Computed values

GW (G0W0@r2SCAN) predicts that the neutral tin self-interstitial (Snᵢ) in Mg₃Ga₂SnO₈ (Cm) (simulation box of 28 atoms) has a computed largest eigenvalue gap in the neighborhood of the Fermi level of 2.139 eV and a computed E_gap (HOMO-LUMO) of 2.139 eV.

GW (G0W0@r2SCAN) gives a neutral vacancy on the germanium sublattice (VGe) (site 1 of 2) in GeNO₂ (Pm) (simulation box of 32 atoms) (remark: doubtful) a computed largest eigenvalue gap in the neighborhood of the Fermi level of 3.202 eV.

optB86b-vdW gives GeAs2Te4 (R-3m) a computed largest eigenvalue gap in the neighborhood of the Fermi level of 0.288 eV and a computed E_gap (HOMO-LUMO) of 0.288 eV.

DD-RSH-CAM gives a neutral yttrium-on-aluminum antisite (YAl) in YAlN₂ (P4̄m2) (simulation box of 32 atoms) a computed largest eigenvalue gap in the neighborhood of the Fermi level of 2.438 eV and a computed E_gap (HOMO-LUMO) of 2.438 eV.

BEEF-vdW predicts that oxygen substituting for nitrogen (ON) (next to 2 Ga and 2 In) in In₃Ga₂AlN₆ (P2) (1 of 12 replaced) has a computed largest eigenvalue gap in the neighborhood of the Fermi level of 0.616 eV and a computed E_gap (HOMO-LUMO) of 0.000 eV.

AM05 predicts that mercury substituting for zinc (HgZn) in Cd₃ZnSe₄ (Pmm2) (1 of 4 replaced) has a computed largest eigenvalue gap in the neighborhood of the Fermi level of 0.509 eV and a computed E_gap (HOMO-LUMO) of 0.509 eV.

HISS predicts that orthorhombic CuGeO₃ (Pmma) (remark: not the ground state) has a computed largest eigenvalue gap in the neighborhood of the Fermi level of 4.370 eV, a computed E_gap (HOMO-LUMO) of 4.370 eV and a maximum local spin moment of 0.800 Bohr magnetons. In the lab, CuGeO3 (Pmma) shows an optical gap of 3.5 eV (roughly, at an unstated temperature, from the absorption edge).

HSE06 predicts that cadmium substituting for indium (CdIn) in AgInTe₂ (Pna2₁) (1 of 8 replaced) has a computed largest eigenvalue gap in the neighborhood of the Fermi level of 1.002 eV and a computed E_gap (HOMO-LUMO) of 0.000 eV. Experimentally, undoped AgInTe2 (I-42d) has a band gap of 0.95 eV (300 K, thermal gap).

MN15 gives the neutral strontium self-interstitial (Srᵢ) in Sr₂LuBiO₆ (C2/m) (simulation box of 30 atoms) (remark: doubtful) a computed largest eigenvalue gap in the neighborhood of the Fermi level of 3.397 eV.

r2SCAN+rVV10 gives Sb substituting for Se (site 2 of 2) in Pb8SSe6Te (Cmmm) (1 in 12) a computed largest eigenvalue gap in the neighborhood of the Fermi level of 0.220 eV and a computed E_gap (HOMO-LUMO) of 0.000 eV.

HSE06 predicts that WO₃ (P4̄2₁m) has a computed largest eigenvalue gap in the neighborhood of the Fermi level of 2.569 eV and a computed E_gap (HOMO-LUMO) of 2.569 eV. In the lab, WO3 (P21/c) shows a band gap of 2.6 eV.

r2SCAN gives a neutral vacancy on the rubidium sublattice (VRb) in Rb₂AgCl₇ (C2/m) (simulation box of 40 atoms) (remark: doubtful: the result may have an error that comes from the set-up or the analysis) a computed largest eigenvalue gap in the neighborhood of the Fermi level of 0.885 eV.

PBEsol0 gives Bi substituting for Sb (site 3 of 4) in In5Ga2Sb7 (I-4m2) (1 in 14) a computed largest eigenvalue gap in the neighborhood of the Fermi level of 0.842 eV and a computed E_gap (HOMO-LUMO) of 0.842 eV.

r2SCAN+D3(BJ)-ATM predicts that Ba2F2BrI (P4mm) has a computed largest eigenvalue gap in the neighborhood of the Fermi level of 4.864 eV and a computed E_gap (HOMO-LUMO) of 4.864 eV.

HSE06+D3(BJ) predicts that SnZrBr6 (C2/m) has a computed largest eigenvalue gap in the neighborhood of the Fermi level of 2.533 eV and a computed E_gap (HOMO-LUMO) of 2.533 eV.

HSE06 gives antifluorite Mg₂C a computed largest eigenvalue gap in the neighborhood of the Fermi level of 1.410 eV and a computed E_gap (HOMO-LUMO) of 1.410 eV.

DSH predicts that iridium substituting for silicon (IrSi) (site 2 of 2) in kyanite (Al₂SiO₅) (1 of 4 replaced) has a computed largest eigenvalue gap in the neighborhood of the Fermi level of 4.870 eV, a computed E_gap (HOMO-LUMO) of 4.870 eV, a net μ_spin per cell of 1 Bohr magnetons and a maximum local spin moment of 0.520 Bohr magnetons. As measured, undoped Al2SiO5 (kyanite, P-1) has a band gap of 9.4 eV (300 K, normal-incidence specular reflectance).

RS-DDH predicts that chalcopyrite AgAlS2 (I-42d) has a computed largest eigenvalue gap in the neighborhood of the Fermi level of 3.436 eV and a computed E_gap (HOMO-LUMO) of 3.436 eV. Experiment gives it a band gap of 3.13 eV (chalcopyrite).

HSE06 gives tantalum substituting for zirconium (TaZr) in Zr₂Ni₂GaSb (Fdd2) (1 of 8 replaced) a computed largest eigenvalue gap in the neighborhood of the Fermi level of 0.672 eV and a computed E_gap (HOMO-LUMO) of 0.000 eV.

HSE06 predicts that Ag₂Cr₂O₇ (C2/m) has a computed largest eigenvalue gap in the neighborhood of the Fermi level of 2.536 eV and a computed E_gap (HOMO-LUMO) of 2.536 eV.

HSE06 predicts that Mg2TeO5 (C2/c) has a computed largest eigenvalue gap in the neighborhood of the Fermi level of 4.344 eV and a computed E_gap (HOMO-LUMO) of 4.344 eV.

HISS predicts that LiLa₂FeO₆ (R3̄) (remark: not the ground state) has a computed largest eigenvalue gap in the neighborhood of the Fermi level of 2.868 eV, a computed E_gap (HOMO-LUMO) of 2.868 eV and a maximum local spin moment of 2.847 Bohr magnetons.

LDA gives S substituting for F (site 2 of 5) in K2HTiF7 (P21/m) (1 in 28) (remark: doubtful) a computed largest eigenvalue gap in the neighborhood of the Fermi level of 2.039 eV.

r2SCANh gives InGeO₃ (P3̄1m) a computed largest eigenvalue gap in the neighborhood of the Fermi level of 2.621 eV and a computed E_gap (HOMO-LUMO) of 2.621 eV.